| crystal | symmetry | system | functional | remark | result | measured |
|---|---|---|---|---|---|---|
| GaSe | - | atomically thin sheet | SCAN | - | calculated electronic band gap 2.44 eV | - |
| Ta$_{2}$NbC$_{3}$ | C2/m, no. 12 | atomic ordering with C2/m symmetry | r2SCAN+rVV10 | - | DOS within ~0.4 eV of E$_{F}$ 0.315 states/eV per atom | - |
| AuAsSSe | R3m, no. 160 | at a pressure of 3 GPa | PBEsol | - | V/N 22.2 Å3/atom | - |
| Er$_{4}$Ni$_{3}$B$_{6}$ | R$\bar{3}$m, no. 166 | - | PBE | - | ΔE$_{f}$ -0.40 eV atom⁻¹ | - |
| Ta3NbP4 | Pmmm | - | PET-OMat-S (machine-learned potential) | - | V/N 16.3 Å3/atom | - |
| Ti | P6/mmm | at 8 GPa | PET-OMAD-S (machine-learned potential) | - | V/N 15.4 Å3/atom | Ti (P63/mmc) at ambient pressure: volume = 17.66 Å³/atom (diffraction) |
| Zr$_{2}$TiC$_{3}$ | Immm, no. 71 | using the Nb$_{2}$TiC$_{3}$ cell parameters | r2SCAN | - | DOS within ~0.2 eV of E$_{F}$ 0.126 states/eV per atom | - |
| BiSb$_{3}$SeTe$_{5}$ | Cm, no. 8 | (100) in-plane biaxial strain of -4.5% | PBE+D3(BJ) | - | lattice parameter along the a axis 20.92 angstrom; lattice constant b 4.065 angstrom; unit-cell edge length c 7.039 angstrom; ρ$_{calc}$ 7.210 g/cc; mean NN distance 2.971 angstrom; shortest Bi–neighbor distance in the first coordination shell 3.028 angstrom | - |
| Rb6ScAlO6 | Cm | - | SevenNet-l3i5 (machine-learned potential) | - | modulus of rigidity (Hill average) 10.11 GPa; Hill-averaged Young's modulus 27.42 GPa | - |
| Ta$_{2}$NbVO$_{10}$ | Pm, no. 6 | uniaxial strain ε = +2% along [100] | r2SCAN | - | lattice parameter along the a axis 4.001 angstrom; lattice constant b 3.774 angstrom; unit-cell edge length c 12.63 angstrom; ρ$_{calc}$ 5.796 g/cc; mean NN distance 1.825 angstrom; shortest V–neighbor distance in the first coordination shell 1.598 angstrom | - |
| Mg$_{3}$SeTe$_{2}$ | Imm2, no. 44 | uniaxial [100] strain of +3%, laterally clamped | PBEsol | - | E$_{strain}$ 5.050 meV/atom; uniaxial tensile stress (negative in compression) 1.752 GPa | - |
| CoPt2Ni | Pmmm | -3% biaxial strain in the (001) plane | LDA | - | magnetic moment 0.69 Bohr magnetons per atom | - |
| CuMnRh$_{2}$F$_{12}$ | P$\bar{1}$, no. 2 | - | AM05 | not the ground state | magnetic moment 0.25 Bohr magnetons per atom | - |
| Rb$_{5}$AgTe$_{3}$ | P$\bar{6}$2m, no. 189 | using the K$_{5}$AgTe$_{3}$ cell parameters | PBEsol | - | min. optical phonon freq. at Γ (imag. as negative) -30.74 cm⁻¹ | - |
| AuCdSn$_{2}$ | P$\bar{6}$m2, no. 187 | uniaxial strain ε = -2.4% along [11$\bar{2}$0] | SevenNet-l3i5 (machine-learned potential) | - | V/N 25.6 Å3/atom | - |
| WMo3Se4Te4 | Imm2 | - | PBE | - | calculated minimum direct band gap 0.975 eV | - |